Computed values

When Cu3P (P63cm) is measured, the volume is 12.48 Å³/atom (diffraction). With PET-OMAD-S (machine-learned potential), we obtain for Cu₃P (space group #194) a mean atomic volume of 12 Å3/atom.
With M05, we obtain for Hg2AsI2 (space group P-1) a theoretical Eg^dir of 3.312 eV.
Calculations on LaLu2Ga2 (space group Fmmm) with HSE06 yield a near-Fermi-level density of states (DOS, window half-width ≈ 0.4 eV) of 0.534 states/eV per atom.
With optPBE-vdW, we obtain for MgHg₂Zn₃Te₆ (space group #156) a mean atomic volume of 33 Å3/atom.
With PBEsol, we obtain for Sc5Nb2O12 (space group C2/m) (-1.5% biaxial strain in the (100) plane) (remark: without LO-TO splitting) a highest optical phonon frequency at Γ of 799 cm-1.
Calculations on GaSeCl (space group #11) with DD-RSH-CAM yield a theoretical Eg^dir of 4.520 eV.
With PET-OMat-S (machine-learned potential), we obtain for BaPt₄Al (space group #216) an E_f of -0.4 eV/atom.
Calculations on SrPb₃S₄ (space group #221) with r²SCAN yield a mh* (harmonic average over directions) of 0.159 mₑ, a GH of 31.44 GPa, a VRH-averaged elastic modulus E of 79.63 GPa, a maximum zone-centre vibrational frequency of the computational cell of 214.8 cm-1, a mixing energy relative to PbS and SrS in the Fm-3m structure of -9.777 meV/atom and a Voigt-Reuss-Hill Poisson ratio ν_VRH of 0.266.
Calculations on W4Cu (space group I4/m) with WC (remark: doubtful: the average over energy may be far from the value at the Fermi level itself, and can even change the other way) yield a near-Fermi-level density of states (DOS, window half-width ≈ 0.2 eV) of 0.724 states/eV per atom.
Calculations on SnHgSeTe (space group #186) with MS1 yield a mh* (harmonic average over directions) of 0.328 mₑ.
With HSE06, we obtain for SrPb₂SnO (space group #123) an E_f of -0.7 eV/atom.
Calculations on AuAgF₆ (space group #149) with PBEsol yield a minimum optical phonon frequency ω_min at the Γ point (imaginary modes negative) of 74.84 cm-1.